DFT results

In the lab, unstrained NdFeSi (PbFCl type, P4/nmm) shows a = 4.057, c = 6.893 Å. With DFT-PBE, we obtain for NdFeSi (P4/nmm) (-3% (001) biaxial strain) an a of 3.946 Å, a cell length c of 7.090 Å, a mass density of 6.864 g/cc, an average distance from each atom to its closest neighbor of 2.524 Å, a shortest bond length from Nd to its first coordination sphere of 2.981 Å and a longest Nd bond length in the first coordination shell of 3.409 Å.
With DFT-PBE, we obtain for HfZr3O8 (P-4m2) (-1.5% biaxial strain in the (001) plane) an a of 3.560 Å, a cell length c of 10.61 Å, a mass density of 7.166 g/cc, an average distance from each atom to its closest neighbor of 2.061 Å, a shortest bond length from Hf to its first coordination sphere of 2.053 Å and a longest Hf bond length in the first coordination shell of 2.053 Å.
Calculations on Ti₃Pt₂NiGe₃ (I4̄m2) with DFT (r2SCAN) yield an a of 4.117 Å, a cell length c of 17.71 Å, a mass density of 8.967 g/cc, an average distance from each atom to its closest neighbor of 2.511 Å, a shortest bond length from Ni to its first coordination sphere of 2.469 Å and a longest Ni bond length in the first coordination shell of 2.478 Å.
Calculations on CuPdNiGa (F4̄3m) (at 2.5 gigapascals) with DFT-PBE yield an a of 5.911 Å, a mass density of 9.597 g/cc, an average distance from each atom to its closest neighbor of 2.559 Å, a shortest bond length from Ga to its first coordination sphere of 2.559 Å, a longest Ga bond length in the first coordination shell of 2.559 Å and a ΔV/V0 of -1.499 %.
Calculations on GaAlN2 (P3m1) with DFT-PBEsol yield an a of 3.147 Å, a cell length c of 10.19 Å, a mass density of 4.741 g/cc and an average distance from each atom to its closest neighbor of 1.911 Å.
With DFT-PBEsol, we obtain for MgZn₅O₆ (Cm) (under uniaxial strain of -1% in the [100] direction) an a of 11.71 Å, a lattice constant b of 3.260 Å, a cell length c of 7.679 Å, a mass density of 5.235 g/cc, an average distance from each atom to its closest neighbor of 1.969 Å and a shortest bond length from Zn to its first coordination sphere of 1.968 Å.
Calculations on Cs2RbInF6 (Fm-3m) (-3% uniaxial strain along [111]) with DFT-PBEsol yield an a of 9.421 Å, a mass density of 4.614 g/cc, an average distance from each atom to its closest neighbor of 2.362 Å, a shortest bond length from Rb to its first coordination sphere of 2.630 Å, a longest Rb bond length in the first coordination shell of 2.630 Å and a mean transverse strain ε_trans of 1.251 %.
Experiment gives P3N5 (Imm2) a = 2.617 Å (powder, synchrotron XRD, on the paper's own axes). Experiment gives unstrained P3N5 (γ, Imm2) a density of 3.65 g/cm³. With DFT-PBEsol, we obtain for gamma-P₃N₅ (-2.4% (001) biaxial strain) an a of 2.555 Å, a lattice constant b of 12.60 Å, a cell length c of 4.444 Å, a mass density of 3.781 g/cc, an average distance from each atom to its closest neighbor of 1.663 Å and a shortest bond length from N to its first coordination sphere of 1.572 Å.
In the lab, unstrained V2AlC (211 MAX phase, P63/mmc) shows a density of 4.8 g/cm³. In the lab, unstrained V2AlC (MAX phase, P63/mmc) shows a = 2.91, c = 13.19 Å. Calculations on V₂AlC MAX phase (P6₃/mmc) (+1% (0001) biaxial strain) with DFT (r2SCAN) yield an a of 2.916 Å, a cell length c of 13.04 Å, a mass density of 4.874 g/cc, an average distance from each atom to its closest neighbor of 2.196 Å, a shortest bond length from Al to its first coordination sphere of 2.727 Å and a longest Al bond length in the first coordination shell of 2.916 Å.
With rev-vdW-DF2, we obtain for ordered Sn₀.₅Ge₀.₅S₀.₅Se₀.₅ (P2₁/m) (-0.5% (001) biaxial strain) an a of 4.273 Å, a lattice constant b of 3.962 Å, a cell length c of 11.30 Å, a mass density of 5.249 g/cc, an average distance from each atom to its closest neighbor of 2.559 Å and a shortest bond length from Ge to its first coordination sphere of 2.453 Å.
Calculations on VW (I4₁/amd) (-1.5% (001) biaxial strain) with DFT-PBEsol yield an a of 6.043 Å, a cell length c of 6.218 Å, a mass density of 13.73 g/cc, an average distance from each atom to its closest neighbor of 2.642 Å, a shortest bond length from W to its first coordination sphere of 2.642 Å and a longest W bond length in the first coordination shell of 2.642 Å.
Experimentally, SrSnO3 (orthorhombic, Pnma) has a density of 6.56 g/cm³ (powder, X-ray density). Calculations on SrSnO₃ (Imma) with DFT-PBE yield an a of 5.792 Å, a lattice constant b of 8.160 Å, a cell length c of 5.837 Å, a mass density of 6.123 g/cc, an average distance from each atom to its closest neighbor of 2.173 Å and a shortest Sn–X distance (X any atom) of 2.088 Å.
With DFT-PBE, we obtain for In2GaSb3 (I-4m2) (+3% biaxial strain in the (001) plane) an a of 4.734 Å, a cell length c of 18.90 Å, a mass density of 5.212 g/cc, an average distance from each atom to its closest neighbor of 2.825 Å, a shortest bond length from In to its first coordination sphere of 2.879 Å and a longest In bond length in the first coordination shell of 2.882 Å.
With DFT-PBE, we obtain for W2MoO9 (Cmmm) (+0.75% uniaxial strain along [010]) an a of 7.448 Å, a lattice constant b of 12.99 Å, a cell length c of 3.828 Å, a mass density of 5.450 g/cc, an average distance from each atom to its closest neighbor of 1.917 Å and a shortest bond length from O to its first coordination sphere of 1.914 Å.
With DFT-PBEsol, we obtain for RbCaInP2 (P-4m2) an a of 4.618 Å, a cell length c of 7.798 Å, a mass density of 3.018 g/cc and an average distance from each atom to its closest neighbor of 2.855 Å.
Calculations on Mo3ReS7Se (P3m1) (+1% biaxial strain in the (0001) plane) with PBE+D3(BJ) yield an a of 3.200 Å, a cell length c of 23.98 Å, a mass density of 6.068 g/cc, an average distance from each atom to its closest neighbor of 2.413 Å, a shortest bond length from Re to its first coordination sphere of 2.389 Å and a longest Re bond length in the first coordination shell of 2.389 Å.